Simulation summary

alpha-Ga4GeO8 (space group C2/m), temperature: 300, grain: 20 by Boltzmann equation in PET-MAD, on a structure that the potential relaxed and DFT didn't -> mean LTC in 20 nm grains at 300 K from Boltzmann transport calculations using a machine-learned force field 5.45 W/m-K
CuPtTe4 (space group P2/m) by r²SCAN+rVV10 -> bulk modulus B 52 GPa
InGa2N3 (space group Cmc2_1) by DD-RSH-CAM with spin-orbit coupling -> calculated excess of the smallest direct bandgap over the fundamental bandgap at the DD-RSH-CAM level 0.00 eV
ScCo2Si2(001) slab (space group I4/mmm), spin-restricted by r²SCAN -> surface energy γ 1.87 J m-2
Gd2TiO5 (space group Pnma) by r²SCAN+U (remark: without LO-TO splitting) -> highest-frequency Γ mode without LO–TO splitting 848 1/cm
rock-salt NbC (space group Fm-3m) by r²SCAN -> modulus of elasticity in shear 215 GPa, elastic modulus 524 GPa [experiment: shear modulus = 188 GPa (B1, 300 K), Young's modulus = 580 GPa]
WGe2(210) slab (space group Pnma) by r²SCAN -> work function 4.62 eV
In3Se2S2(40-1) slab (space group C2/m) by r²SCAN+rVV10 -> work function 4.36 eV
NbSbO5 (space group C2/c) by DD-RSH-CAM with spin-orbit coupling -> calculated excess of the smallest direct bandgap over the fundamental bandgap at the DD-RSH-CAM level 0.39 eV
MnNiSn(210) slab (space group F-43m) by r²SCAN -> work function 4.35 eV
Rb2Mn3O4 (space group C2/c), (010) surface by r²SCAN -> surface energy γ 0.46 J m-2
Pd6Cd2B (space group Fm-3m) by r²SCAN -> ΔEf -0.43 eV per atom
Pt2Mo-type MoNi2(013) slab, spin-restricted by r²SCAN+rVV10 -> surface energy γ 3.11 J m-2
Sc5Sb4Te (space group Immm) by r²SCAN+rVV10 -> degree of current spin polarization (negative when minority-spin dominated) 0.00 %, r.m.s. velocity on the Fermi surface 5.94 10⁵ m/s, min. plasma freq. over all directions 2.79 eV, resistivity scaling figure of merit ρ0 × λ 32.9 10⁻¹⁶ Ω m², ρλ along the best axis 28.7 10⁻¹⁶ Ω m², product of bulk resistivity and mean free path along the least favourable axis 38.2 10⁻¹⁶ Ω m²
CaY3Ag4 (space group P4/mmm) by r²SCAN+rVV10 -> bulk modulus B 66 GPa
CaAg2SiSe4 (space group I222) by r²SCANh -> ion-clamped dielectric constant 6.33, lowest optical phonon frequency at Γ 37 1/cm, wavenumber of the highest vibrational mode at the Brillouin zone center with TO–LO splitting 433 1/cm
SmPtGe2 (space group Immm) by r²SCAN (remark: 4f levels left out) -> calculated band gap 0.00 eV
Cd3BeTe4 (space group P-43m) by AMSET without the carriers' screening of phonons (r²SCAN's bands fitted to HSE06's, with spin-orbit coupling) -> electron mobility at n = 10¹⁹ cm⁻³ and 600 K (AMSET) 126 cm²/Vs
PaPd9In2 (space group P4/mmm) by Eliashberg theory (on r²SCAN's linear response, with PBEsol's spin-orbit correction) -> linear specific heat coefficient γel (r2SCAN, incl. any SOC correction) 7.76 mJ/(mol K²), r2SCAN superconducting critical temperature from the anisotropic Eliashberg equations with any spin–orbit coupling (SOC) correction applied 0.0 K, electron-phonon coupling constant λ 0.12, isotropic Eliashberg Tc 0.0 K, product λ⟨ω²⟩ of EPC constant and mean square phonon frequency in r2SCAN, with any SOC correction 27 meV², Allen-Dynes logarithmic average frequency ωln (r2SCAN, any SOC correction included) 12.9 meV
BiInS2 (space group Pmc2_1) by r²SCAN+rVV10 -> volumetric mass density 6.34 g/cm3, ΔE vs. competing phases 150 meV atom⁻¹, E_coh per atom 3.27 eV per atom
LiMgIn(01-11) slab (space group P3m1) by r²SCAN -> surface energy γ 0.53 J m-2
TmIrSn (space group P-62m), (10-10) surface by r²SCAN -> surface energy γ 1.50 J m-2
Pa3B2C4 (space group Immm) by r²SCAN -> volumetric mass density 10.94 g/cm3, ΔE vs. competing phases -29 meV atom⁻¹, E_coh per atom 7.48 eV per atom, Fermi-level density of states 0.41 per eV per atom
AuSb3 (space group R-3m) by r²SCAN+rVV10 -> V/N 25.5 Å^3/atom [experiment: AuSb3 (Im-3m): volume = 28.09 Å³/atom (diffraction)]